{"formula": "C6H8N2O2", "sg": "P21/c, #14", "case": "+2.4% biaxial strain in the (001) plane, other dimensions held", "xc": "r²SCAN+D4", "computed lowest direct band-gap energy E_dir [eV]": 2.525}
{"formula": "Pb2SeTe", "sg": "P3m1, #156", "xc": "DFT (PBEsol)", "computed lowest direct band-gap energy E_dir [eV]": 0.849, "experiment": "PbSe0.5Te0.5 (alloy, Fm-3m): band gap = 0.3 eV (300 K, optical gap)"}
{"formula": "La4NiO8", "sg": "Cmmm, #65", "xc": "DFT (PBEsol)", "computed lowest direct band-gap energy E_dir [eV]": 0.668}
{"formula": "Al4PAs3", "sg": "Amm2", "case": "on the lattice of Ga4PAs3", "xc": "r2SCAN meta-GGA", "computed lowest direct band-gap energy E_dir [eV]": 1.749}
{"formula": "beta-Li3N", "sg": "P63/mmc", "xc": "HSE06 hybrid DFT", "computed lowest direct band-gap energy E_dir [eV]": 3.368, "mh* (harmonic average over directions) [mₑ]": 1.105}
{"formula": "YTaO4", "sg": "P-4m2", "case": "at 5 GPa", "xc": "r2SCAN meta-GGA", "computed lowest direct band-gap energy E_dir [eV]": 3.309, "experiment": "YTaO4 (C2/c) at ambient pressure: optical gap = 5.0 eV (single crystal, absorption edge from Tauc plots of polarized transmittance)"}
{"formula": "SiI3At", "sg": "Pmn21", "case": "at 6 GPa", "xc": "HSE06+D3", "computed lowest direct band-gap energy E_dir [eV]": 1.972, "mh* (harmonic average over directions) [mₑ]": 0.591}
{"formula": "Al4SnSb2Se", "sg": "I-42m, #121", "xc": "r2SCAN meta-GGA", "computed lowest direct band-gap energy E_dir [eV]": 1.292}
{"formula": "cesium hexafluorotantalate", "sg": "R-3, #148", "xc": "DFT (PBEsol)", "computed lowest direct band-gap energy E_dir [eV]": 6.558}
{"formula": "Ag4CuBr5", "sg": "R3m, #160", "xc": "HSE12", "computed lowest direct band-gap energy E_dir [eV]": 2.555}
{"formula": "C11H24Cl6Al2Te2", "sg": "P-1, #2", "xc": "DFT-LDA", "computed lowest direct band-gap energy E_dir [eV]": 4.006}
{"formula": "Mo2SSe3", "sg": "P3m1", "case": "-3% biaxial strain in the (0001) plane", "xc": "GFN1-xTB (tight binding)", "remark": "doubtful: it relaxed to a cell whose proportions differ from the given one's by over 8%", "computed lowest direct band-gap energy E_dir [eV]": 1.253}
{"formula": "CaTiGeO5", "sg": "C2/c", "xc": "HSE06 hybrid DFT", "computed lowest direct band-gap energy E_dir [eV]": 4.588}
{"formula": "Al3AuO6", "sg": "P-1", "xc": "rev-vdW-DF2", "computed lowest direct band-gap energy E_dir [eV]": 1.899}
{"formula": "Mg5PbSSe5", "sg": "R3, #146", "xc": "DFT-LDA", "computed lowest direct band-gap energy E_dir [eV]": 1.985}
{"formula": "AuPF6", "sg": "Fm-3m, #225", "xc": "DSH", "computed lowest direct band-gap energy E_dir [eV]": 7.006}